{"compound": "Ti2GeC MAX phase", "method": "B3LYP", "atomic volume [Å³ per atom]": 13.6}
{"compound": "ScAg2 intermetallic", "space_group": "I4/mmm, no. 139", "method": "AM05", "atomic volume [Å³ per atom]": 18.0}
{"compound": "ScCu2", "space_group": "I4/mmm", "method": "revTPSS", "atomic volume [Å³ per atom]": 14.6}
{"compound": "Ni2TiIn", "space_group": "Fm-3m", "method": "revTPSS", "atomic volume [Å³ per atom]": 13.7}
{"compound": "yttrium nickel carbide (YNiC2)", "space_group": "Amm2, no. 38", "method": "r²SCAN+D3", "atomic volume [Å³ per atom]": 12.0}
{"compound": "α-anhydrous sodium tetraborate", "method": "optB88-vdW", "atomic volume [Å³ per atom]": 11.2, "experimental value": "volume = 10.13 Å³/atom (diffraction)"}
{"compound": "CsCl-type RuTi", "method": "DFT-r2SCAN", "atomic volume [Å³ per atom]": 14.4, "experimental value": "volume = 14.42 Å³/atom (diffraction)"}
{"compound": "γ-Ni31Si12", "method": "r²SCAN+D4", "atomic volume [Å³ per atom]": 10.6, "experimental value": "volume = 11.01 Å³/atom (diffraction)"}